Computed values

According to PET-OMAD-S (machine-learned potential), Au5Cu in #123 (remark: without LO-TO splitting) has a maximum zone-center phonon frequency (no LO-TO splitting) of 196 1/cm.
At the PBEsol level, Be4ZrTi in #71 (remark: without LO-TO splitting) shows a maximum zone-center phonon frequency (no LO-TO splitting) of 636 1/cm.
At the PBEsol level, Mg2Hg2ZnS5 in #160 (-2.25% biaxial strain in the (11-20) plane) (remark: without LO-TO splitting) shows a maximum zone-center phonon frequency (no LO-TO splitting) of 393 1/cm.
According to PBEsol, Si5C4Ge in #82 (remark: without LO-TO splitting) has a maximum zone-center phonon frequency (no LO-TO splitting) of 770 1/cm.
According to PET-OMAD-S (machine-learned potential), MgCdS2 in #123 (remark: without LO-TO splitting) has a maximum zone-center phonon frequency (no LO-TO splitting) of 276 1/cm.
At the r2SCAN level, Ag3NbS4 in #217 (remark: without LO-TO splitting) shows a maximum zone-center phonon frequency (no LO-TO splitting) of 404 1/cm.
According to PBEsol, FrAgF5 in #12 (remark: without LO-TO splitting) has a maximum zone-center phonon frequency (no LO-TO splitting) of 595 1/cm.
At the r2SCAN level, AuSnSb2 in #65 (remark: without LO-TO splitting) shows a maximum zone-center phonon frequency (no LO-TO splitting) of 130 1/cm.
According to PBEsol, ScAl2CNO in #166 (+3% uniaxial strain along [11-20]) (remark: without LO-TO splitting) has a maximum zone-center phonon frequency (no LO-TO splitting) of 749 1/cm.
According to PET-MAD-S 1.6 (machine-learned potential), K2SnZn2Te4 in #12 (remark: without LO-TO splitting) has a maximum zone-center phonon frequency (no LO-TO splitting) of 195 1/cm.
At the r2SCAN level, wolframite-type MgMoO4 in P2/c (-1.2% biaxial strain in the (001) plane) (remark: without LO-TO splitting) shows a maximum zone-center phonon frequency (no LO-TO splitting) of 914 1/cm.
According to rVV10, tetragonal H4NBr (+1.5% uniaxial strain along [100]) (remark: without LO-TO splitting) has a maximum zone-center phonon frequency (no LO-TO splitting) of 3139 1/cm. In the lab, unstrained H4NBr (phase II, disordered cubic (CsCl type), P-43m) shows a highest zone-centre phonon of 3135 cm⁻¹ (single crystal, 300 K, F2 N-H stretch (nu3), highest Raman-active fundamental, Raman scattering).
According to PET-OMat-S+D3(BJ) (machine-learned potential), LuTi2TaO8 in I-4m2 (remark: without LO-TO splitting) has a maximum zone-center phonon frequency (no LO-TO splitting) of 901 1/cm.
According to PET-MAD-S 1.6 (machine-learned potential), Ti2MoZr6N3 in #12 (-3% uniaxial strain along [010]) (remark: without LO-TO splitting) has a maximum zone-center phonon frequency (no LO-TO splitting) of 677 1/cm.
At the r2SCAN level, VIr2Ni2 in #12 (remark: without LO-TO splitting) shows a maximum zone-center phonon frequency (no LO-TO splitting) of 233 1/cm.
At the r2SCAN level, wakefieldite (yttrium orthovanadate) (remark: without LO-TO splitting) shows a maximum zone-center phonon frequency (no LO-TO splitting) of 916 1/cm. Measurements on it find a highest zone-centre phonon of 891 cm⁻¹ (powder, FT-Raman).